DFT results

Q: What does SevenNet-0 (machine-learned potential) give for TlAgCs₂Cl₆ (space group P4/mmm, tetragonal)?
A: The frequency of the lowest Γ-point optical mode (negative values denote imaginary frequencies) is 21.85 cm⁻¹.

Task: estimate the PBE+D3(BJ) result for MoAsF (space group R3m, rhombohedral) (uniaxial strain ∥ [1-100]: +2.25%).
Answer: mean strain normal to the load axis -0.593 %

Task: estimate the PBE result for Mo2CoS4 (space group C2/m) (+1% biaxial strain in the (010) plane).
Answer: computed bandgap 0.0 eV

Task: estimate the PBEsol result for a sheet of Bi3TiTe6.
Answer: computed bandgap 0.0 eV

Q: What does LAK give for AgBaAs (space group P6₃/mmc, hexagonal)?
A: The computed bandgap is 0.6 eV.

Q: What does HSE06@PBE give for AlH3 (space group R-3c)?
A: The computed bandgap is 3.7 eV.
Experimentally, AlH3 (R-3c) has an optical gap of 3.72 eV (powder, UV-vis diffuse reflectance absorption edge).

Q: What does r2SCANh give for ordered In₀.₅Ga₀.₂₅Al₀.₂₅P (space group R3m, rhombohedral)?
A: The computed bandgap is 1.8 eV.
Experiment gives In0.5Ga0.25Al0.25P (alloy, F-43m) a band gap of 2.25 eV (disordered alloy, at direct-indirect crossover composition).

Task: estimate the HSEsol result for an ultrathin sheet of BN (-1.2% uniaxial strain along the shortest lattice vector).
Answer: electron affinity χ 0.9 eV

Task: estimate the GLLB-SC result for WMoSe4 (space group P-6m2) (+2.4% biaxial strain in the (0001) plane, other dimensions held).
Answer: electron effective mass 0.71 mₑ

Q: What does PBE0 give for AgScS2 (space group R3m)?
A: The computed smallest valence-to-conduction band gap at the same k-point is 3.736 eV.

Task: estimate the rev-vdW-DF2 result for ScGe2SbS5 (space group P3m1) (-2% biaxial strain in the (0001) plane).
Answer: electron effective mass 0.75 mₑ

Q: What does HSEsol give for SnScSe₂I (space group I-4m2, tetragonal)?
A: The computed bandgap is 0.9 eV.

Q: What does PBEsol give for an ultrathin sheet of SnTiSe₄ (in-plane strain: +0.75%, biaxial) (remark: without LO-TO splitting)?
A: The highest Γ-point phonon frequency is 265 cm⁻¹.

Q: What does PBEsol give for RuTiO₃ (space group R3c, rhombohedral)?
A: The computed smallest valence-to-conduction band gap at the same k-point is 0.338 eV.

Q: What does PET-MAD-S 1.6 (machine-learned potential) give for MgSr₂Ge₂O₇ (space group P-42₁m, tetragonal)?
A: The volume is 15 Å^3/atom.

Task: estimate the PBE result for VWO₄ (space group Cmmm, orthorhombic).
Answer: maximum first-shell bond length around vanadium 1.994 Å

Q: What does PET-OMat-S (machine-learned potential) give for NiCo₂Si₆ (space group I4/mmm, tetragonal) (-1.2% isotropic strain within the (001) plane)?
A: The frequency of the lowest Γ-point optical mode (negative values denote imaginary frequencies) is 140.1 cm⁻¹.

Task: estimate the rigid-ion Morse (force field) result for Ba2SrTi3O9 (space group P4mm) (+0.8% biaxial strain in the (001) plane).
Answer: elastic strain energy 1.094 meV atom⁻¹ and average of the two in-plane principal stresses (tension taken as positive) 1.722 GPa

Q: What does PBEsol give for ordered Hg₀.₅Zn₀.₅S (space group P2, monoclinic) (+2.4% strain along the [001] axis, no transverse cell relaxation) (remark: doubtful: the gap is so narrow that the bands may be inverted)?
A: The electron effective mass is 0.13 mₑ.

Q: What does PBE give for ordered ScGa₀.₅Al₀.₅ (space group Cmmm, orthorhombic) (+1.6% isotropic strain within the (100) plane)?
A: The volume is 19 Å^3/atom.

Task: estimate the PBEsol+U result for KCoO2 (space group I-4).
Answer: computed smallest valence-to-conduction band gap at the same k-point 1.153 eV

Task: estimate the PET-OMat-S (machine-learned potential) result for NbP (space group I4₁md, tetragonal).
Answer: volume 16 Å^3/atom

Task: estimate the PBE result for B2NSb (space group P3m1) (on the lattice of B2NAs).
Answer: mean nearest-neighbor separation 1.697 Å and average of the 4 shortest interatomic distances from the Sb site 2.073 Å

Task: estimate the PBE result for FeCoNi2 (space group Fm-3m).
Answer: volume 11 Å^3/atom

Q: What does LDA give for InPdAu (space group P6₃/mmc, hexagonal) (lattice fixed to that of AuCuIn)?
A: The average DOS within approximately ±0.2 eV of the Fermi level is 0.309 states/eV per atom.

Q: What does PBEsol give for Ag₂AuI₃ (space group Cmcm, orthorhombic)?
A: The crystallographic density Dx is 7.888 g/cm3, the mean nearest-neighbor separation is 2.824 Å, the lattice constant a is 4.562 Å, the b-axis lattice constant is 23.22 Å, the lattice constant c is 6.308 Å and the mean first-shell distance ⟨R⟩ for the I site is 2.923 Å.

Q: What does r2SCAN give for ZnK₆Se₄ (space group P6₃mc, hexagonal) (+1.5% isotropic strain within the (0001) plane)?
A: The electron effective mass is 0.32 mₑ.

Q: What does LDA give for VMo₃Te₈ (space group P-6m2, hexagonal) (-1.5% isotropic strain within the (0001) plane)?
A: The total magnetic moment per atom is 0.1 μB/atom.

Task: estimate the PBE result for ZnCuSrGe₂ (space group I-4m2, tetragonal) (-0.75% isotropic strain within the (001) plane).
Answer: average DOS within approximately ±0.2 eV of the Fermi level 0.233 states/eV per atom, elastic strain energy 0.802 meV atom⁻¹ and average of the two in-plane principal stresses (tension taken as positive) -0.932 GPa

Q: What does MS2 give for Sn2Pb3Si3 (space group P3m1)?
A: The average DOS within approximately ±0.2 eV of the Fermi level is 0.452 states/eV per atom.

Task: estimate the r2SCAN result for NiFeO₂ (space group C2/m, monoclinic).
Answer: total magnetic moment per atom 0.0 μB/atom

Q: What does LDA give for WN (space group Fm-3m)?
A: The volume is 10 Å^3/atom.
In the lab, WN (P-6m2) shows a volume of 10.23 Å³/atom (diffraction).